* hexagonal close-packed yttrium: r2SCAN phonon-limited resistivity at 300 K 60.8 μΩ cm; vs expt.: resistivity 57 μΩ cm (298 K)
* fcc copper, pressure: 1.5 GPa: PBEsol phonon-limited resistivity at 300 K 1.6 μΩ cm; vs expt.: Cu (fcc, Fm-3m) at ambient pressure: resistivity 1.7 μΩ cm (298 K)
* Ti-Rh-Al compound TiRhAl2 (P4/mmm, #123): PBEsol phonon-limited resistivity at 300 K 24.2 μΩ cm
* Na-Ag compound NaAg2 (Fd-3m, #227): PBEsol phonon-limited resistivity at 300 K 5.2 μΩ cm
* iridium oxide (P42/mnm, #136), (001)-plane biaxial strain: +2.4%, cell clamped out of plane: PBEsol phonon-limited resistivity at 300 K 9.7 μΩ cm; vs expt.: unstrained IrO2 (P42/mnm): resistivity 30 μΩ cm (295 K)
* Pt2CuAl (P3m1): PBEsol phonon-limited resistivity at 300 K 6.5 μΩ cm
* Ti-Ag compound Ti2Ag (I4/mmm, #139): r2SCAN phonon-limited resistivity at 300 K 22.4 μΩ cm
* TaNbMoC2 (tantalum niobium molybdenum carbide) (R3m, #160): PBEsol phonon-limited resistivity at 300 K 23.4 μΩ cm